DFT results

1. Sb₂Se₃ (P6₃mc, hexagonal): r2SCAN electronic dielectric constant 8.63 [experiment: Sb2Se3 (Sb2S3 type, Pnma): electronic permittivity = 15.1 (single crystal, along c, 90 K, infrared reflectivity)]
2. LaIBr2 (P21/m): r2SCAN electronic dielectric constant 4.60
3. Li4WO5 (I4): HSE06 electronic dielectric constant 3.64, minimum optical phonon frequency at q = 0 155 cm⁻¹, highest zone-centre vibrational frequency including the LO shift 884 cm⁻¹
4. ZrTiO4 (Pca21): r2SCAN electronic dielectric constant 5.62, minimum optical phonon frequency at q = 0 99 cm⁻¹, highest zone-centre vibrational frequency including the LO shift 866 cm⁻¹, average frequency of the IR-active modes 181 cm⁻¹
5. KClO₂ (Cmcm, orthorhombic): r2SCAN electronic dielectric constant 2.50, minimum optical phonon frequency at q = 0 -31 cm⁻¹, highest zone-centre vibrational frequency including the LO shift 894 cm⁻¹
6. CdC₂O₄ (P2₁/c, monoclinic): r2SCAN electronic dielectric constant 3.03
7. YSbSiO₆ (P312, trigonal): r2SCAN electronic dielectric constant 3.53, minimum optical phonon frequency at q = 0 175 cm⁻¹, highest zone-centre vibrational frequency including the LO shift 813 cm⁻¹, average frequency of the IR-active modes 239 cm⁻¹
8. NaSbB₆O₁₂ (P3̄, trigonal): r2SCAN electronic dielectric constant 2.33
9. CsTa(PO4)2 (C2/m): r2SCAN electronic dielectric constant 2.79, lowest optical phonon frequency 34 cm⁻¹, highest zone-centre vibrational frequency including the LO shift 1291 cm⁻¹, maximum refractive index n over all polarization directions 1.70, largest principal Born effective charge of Ta 7.45 e
10. Nd₂Ti₂O₇ (P2₁/c, monoclinic): r2SCAN electronic dielectric constant 5.18, minimum optical phonon frequency at q = 0 -9 cm⁻¹, highest zone-centre vibrational frequency including the LO shift 806 cm⁻¹
11. K₂PdSb₂ (Cmcm, orthorhombic): r2SCAN electronic dielectric constant 9.84
12. V₄MoO₁₃ (Pm, monoclinic): r2SCAN electronic dielectric constant 5.20, lowest optical phonon frequency -58 cm⁻¹, highest zone-centre vibrational frequency including the LO shift 1093 cm⁻¹, maximum refractive index n over all polarization directions 2.45, largest principal Born effective charge of V 10.19 e
13. CsAgMoO₄ (I4̄, tetragonal): r2SCAN electronic dielectric constant 3.09, minimum optical phonon frequency at q = 0 48 cm⁻¹, highest zone-centre vibrational frequency including the LO shift 890 cm⁻¹
14. HfNI (Cmcm, orthorhombic): r2SCAN electronic dielectric constant 5.19
15. Li₂HfF₆ (P3̄1m, trigonal): r2SCAN electronic dielectric constant 2.23, lowest optical phonon frequency 157 cm⁻¹, highest zone-centre vibrational frequency including the LO shift 607 cm⁻¹, total width of the hyperbolic bands 130 cm⁻¹, lowest IR-active phonon frequency 157 cm⁻¹
16. Na2Ca3Al2F14 (I213): r2SCAN electronic dielectric constant 1.99
17. GeAs4S4 (I41/a): r2SCAN electronic dielectric constant 7.70
18. Sc₂O₃ (R3̄c, rhombohedral): r2SCAN electronic dielectric constant 4.39 [experiment: Sc2O3 (Ia-3): electronic permittivity = 4 (square of refractive index)]
19. gamma-CuI: r2SCAN electronic dielectric constant 5.70, minimum optical phonon frequency at q = 0 130 cm⁻¹, highest zone-centre vibrational frequency including the LO shift 144 cm⁻¹, average frequency of the IR-active modes 130 cm⁻¹ [experiment: electronic permittivity = 5.5 (optical dielectric constant)]
20. BaPb₂F₆ (I4/mmm, tetragonal): r2SCAN electronic dielectric constant 2.84, minimum optical phonon frequency at q = 0 42 cm⁻¹, highest zone-centre vibrational frequency including the LO shift 344 cm⁻¹, average frequency of the IR-active modes 79 cm⁻¹
21. CsSbS₂ (C2/c, monoclinic): r2SCAN electronic dielectric constant 4.51
22. KLiSiF6 (P312): r2SCAN electronic dielectric constant 1.80
23. ThNCl (P4/nmm, tetragonal): r2SCAN electronic dielectric constant 5.49
24. TiNF (P4/nmm, tetragonal): r2SCAN electronic dielectric constant 7.94
25. Li₂LaO₂(OH) (P2₁/m, monoclinic): r2SCAN electronic dielectric constant 3.25, minimum optical phonon frequency at q = 0 100 cm⁻¹, highest zone-centre vibrational frequency including the LO shift 3758 cm⁻¹
26. KNaMg₂F₆ (R3, rhombohedral): r2SCAN electronic dielectric constant 1.96, lowest optical phonon frequency 35 cm⁻¹, highest zone-centre vibrational frequency including the LO shift 587 cm⁻¹, Pekar factor 1/ε_∞ − 1/ε_0 0.411
27. CsCuZnS₂ (I4̄m2, tetragonal): r2SCAN electronic dielectric constant 5.20
28. KTlCl₂ (Fm3̄m, cubic): r2SCAN electronic dielectric constant 3.62
29. LiMgH3 (R3): r2SCAN electronic dielectric constant 3.63, minimum optical phonon frequency at q = 0 -31 cm⁻¹, highest zone-centre vibrational frequency including the LO shift 1514 cm⁻¹
30. K3TmV2O8 (P-3m1): r2SCAN electronic dielectric constant 3.17, lowest optical phonon frequency 34 cm⁻¹, highest zone-centre vibrational frequency including the LO shift 1011 cm⁻¹, spectral width with ε′ < 0 between 770 and 1250 cm⁻¹ 46 cm⁻¹
31. LiBiNb₂O₇ (Aem2, orthorhombic): HSE06 electronic dielectric constant 4.23, minimum optical phonon frequency at q = 0 54 cm⁻¹, highest zone-centre vibrational frequency including the LO shift 983 cm⁻¹
32. Bi₂Se₃ (Immm, orthorhombic): r2SCAN electronic dielectric constant 21.98 [experiment: Bi2Se3 (R-3m): electronic permittivity = 29 (single crystal, in the basal plane, infrared optics)]